Calculated properties

CoAlNi (P3m1) / EAM (force field) (remark: doubtful: it relaxed to a cell whose proportions differ from the given one's by over 8%) / elastic constant C44 30.61 GPa / highest zone-centre vibration of the computed cell 310.1 cm⁻¹ / Poisson's ratio (Hill average) 0.316 / longitudinal speed of sound in a polycrystal 4.656 km/s / transverse speed of sound in a polycrystal 2.414 km/s / elastic Debye temperature 345.7 K
MgCuP (P-62m) / PET-OMat-S (machine-learned potential) / elastic constant C44 37.88 GPa
HfCoPtSi2 (I-4m2) / SevenNet-0 (machine-learned potential) / elastic constant C44 37.58 GPa
Hg6S5Te (P3m1) / Stillinger-Weber (force field) / elastic constant C44 19.48 GPa / Poisson's ratio (Hill average) 0.352 / longitudinal speed of sound in a polycrystal 3.405 km/s / transverse speed of sound in a polycrystal 1.629 km/s / elastic Debye temperature 183.4 K
Zr3Ge3N8 (R3) / PET-OMat-S (machine-learned potential) / elastic constant C44 61.37 GPa / Poisson's ratio (Hill average) 0.305 / longitudinal speed of sound in a polycrystal 5.860 km/s / transverse speed of sound in a polycrystal 3.107 km/s / elastic Debye temperature 436.6 K
Al8P7As (R3) / MACE-MPA-0 (machine-learned potential) / elastic constant C44 39.06 GPa / Poisson's ratio (Hill average) 0.289 / Vickers hardness (empirical estimate) 6.011 GPa / longitudinal speed of sound in a polycrystal 7.055 km/s / transverse speed of sound in a polycrystal 3.846 km/s / elastic Debye temperature 473.9 K
Al2PSb (P-4m2) / PET-OMat-S (machine-learned potential) / elastic constant C44 43.43 GPa / Poisson's ratio (Hill average) 0.264 / Vickers hardness (empirical estimate) 5.302 GPa / longitudinal speed of sound in a polycrystal 5.670 km/s / transverse speed of sound in a polycrystal 3.211 km/s / elastic Debye temperature 362.6 K
Cu2NbBiO6 (R-3) / SevenNet-l3i5 (machine-learned potential) / elastic constant C44 46.94 GPa
In4PAs3 (I-42m) / PBE / elastic constant C44 35.16 GPa / Poisson's ratio (Hill average) 0.279 / Vickers hardness (empirical estimate) 4.008 GPa / longitudinal speed of sound in a polycrystal 4.096 km/s / transverse speed of sound in a polycrystal 2.270 km/s / elastic Debye temperature 245.6 K
ZnFe2HfO6 (R3) / PET-OMat-S (machine-learned potential) / elastic constant C44 58.91 GPa / Poisson's ratio (Hill average) 0.326 / longitudinal speed of sound in a polycrystal 6.213 km/s / transverse speed of sound in a polycrystal 3.160 km/s / elastic Debye temperature 471.5 K
Mg3Cd (Pm-3m), same cell size and shape as Mg3Tm / r²SCAN+rVV10 / elastic constant C44 11.49 GPa / Poisson's ratio (Hill average) 0.282 / longitudinal speed of sound in a polycrystal 3.259 km/s / transverse speed of sound in a polycrystal 1.795 km/s / elastic Debye temperature 202.2 K [expt.: unstrained Mg3Cd (P63/mmc): Debye temperature = 290 K (calorimetric, low-temperature limit)]
rock-salt HfN / LDA / elastic constant C44 127.0 GPa / Poisson's ratio (Hill average) 0.258 / longitudinal speed of sound in a polycrystal 6.134 km/s / transverse speed of sound in a polycrystal 3.505 km/s / elastic Debye temperature 519.7 K [expt.: C44 = 150 GPa (295 K, neutron scattering), Poisson's ratio = 0.25 (cubic), Debye temperature = 291 K (NaCl type, 298 K, diffraction, X-ray Debye-Waller factors)]
NaBiPI (R3m) / PET-OMat-S (machine-learned potential) / elastic constant C44 15.19 GPa / Poisson's ratio (Hill average) 0.270 / longitudinal speed of sound in a polycrystal 3.057 km/s / transverse speed of sound in a polycrystal 1.716 km/s / elastic Debye temperature 182.8 K
CuCo (P-6m2) / MACE-MPA-0 (machine-learned potential) / elastic constant C44 46.98 GPa / Poisson's ratio (Hill average) 0.337 / longitudinal speed of sound in a polycrystal 5.210 km/s / transverse speed of sound in a polycrystal 2.581 km/s / elastic Debye temperature 382.8 K
CaCdFe5Zn5 (P3m1) / MACE-MPA-0 (machine-learned potential) / elastic constant C44 37.87 GPa
HfSiC2 (P63mc) / SevenNet-l3i5+D3(BJ) (machine-learned potential) / elastic constant C44 27.41 GPa / Poisson's ratio (Hill average) 0.358
In5GaSb6 (P-4m2) / PET-MAD-S 1.6+D3(BJ) (machine-learned potential) / elastic constant C44 30.63 GPa / Poisson's ratio (Hill average) 0.285 / Vickers hardness (empirical estimate) 3.432 GPa / longitudinal speed of sound in a polycrystal 3.644 km/s / transverse speed of sound in a polycrystal 1.998 km/s / elastic Debye temperature 205.9 K
B2 TiRu (Pm-3m) / r2SCAN / elastic constant C44 93.38 GPa / melting point 2482 K / Poisson's ratio (Hill average) 0.280 / longitudinal speed of sound in a polycrystal 6.747 km/s / transverse speed of sound in a polycrystal 3.728 km/s / elastic Debye temperature 507.5 K [expt.: melting point = 2120 °C (CsCl type)]
Ga3P2As (I-4m2), same cell size and shape as In3P2As / GFN1-xTB (tight binding) / elastic constant C44 27.96 GPa / Poisson's ratio (Hill average) 0.148 / longitudinal speed of sound in a polycrystal 4.197 km/s / transverse speed of sound in a polycrystal 2.697 km/s / elastic Debye temperature 293.8 K
ReNb (Pm-3m), at 4 GPa / PBE / elastic constant C44 119.8 GPa / Poisson's ratio (Hill average) 0.295 / longitudinal speed of sound in a polycrystal 5.707 km/s / transverse speed of sound in a polycrystal 3.076 km/s / elastic Debye temperature 404.5 K
InGa6YN8 (P-42m) / GFN1-xTB (tight binding) / elastic constant C44 38.96 GPa
IrCuAl2 (P4/mmm) / PET-OMat-S (machine-learned potential) / elastic constant C44 99.67 GPa
TaIrCoAl (P4mm) / PET-OMat-S (machine-learned potential) / elastic constant C44 107.1 GPa / Poisson's ratio (Hill average) 0.309 / longitudinal speed of sound in a polycrystal 4.989 km/s / transverse speed of sound in a polycrystal 2.621 km/s / elastic Debye temperature 362.4 K
rock-salt TiN (Fm-3m) / optB88-vdW / elastic constant C44 167.3 GPa / Poisson's ratio (Hill average) 0.225 / longitudinal speed of sound in a polycrystal 10.01 km/s / transverse speed of sound in a polycrystal 5.959 km/s / elastic Debye temperature 925.1 K [expt.: C44 = 163 GPa (cubic), Poisson's ratio = 0.22, longitudinal speed of sound = 9.4 km/s (Brillouin scattering), transverse speed of sound = 5.72 km/s (Brillouin scattering), Debye temperature = 636 K (rock-salt (B1))]